First-principles data

Compound	Space group	experiment	Method	Formation energy [eV/atom]
Be6GeO8	P-42m, tetragonal	-	DFT (r2SCAN)	-2.69
Cs2KFeF6 double perovskite	-	-	DFT (r2SCAN)	-2.96
Li5Sc4NbRh4HgSn5	I-4, tetragonal	-	DFT (r2SCAN)	-0.71
orthorhombic La2TiO5	-	-	hybrid DFT (HSE06)	-3.54
Cu2Se (dicopper selenide)	P2_1/c, monoclinic	formation enthalpy = -59.31 kJ/mol (powder, 298.15 K, calorimetry)	r2SCAN+rVV10	-0.12
MnV5O12	C2/m, monoclinic	-	r2SCAN+U	-2.36
Ba2CdSe3	Pnma, orthorhombic	-	r2SCAN+rVV10	-1.87
PdHfO4	Imma, orthorhombic	-	DFT (r2SCAN)	-2.06
Zr4SiP3	P-6m2, hexagonal	-	DFT (PBEsol)	-1.28
KLuPt2	R-3m, rhombohedral	-	r2SCAN+rVV10	-0.46
TaRuBi	F-43m	-	r2SCAN+rVV10	-0.06
half-Heusler LiAlSi	-	-	DFT (r2SCAN)	-0.10
1T-GeS2	P-3m1	GeS2 (phase not stated): formation enthalpy = -125.4 kJ/mol, or -0.4332 eV/atom (298 K)	rev-vdW-DF2	-0.26
ZnAl2SnN4	P-42m, tetragonal	-	DFT (r2SCAN)	-0.83
Cs2WO4 (caesium tungstate)	Pnma, orthorhombic	-	DFT (r2SCAN)	-2.38
ilmenite-type ZnMnO3	-	-	r2SCAN+U	-1.82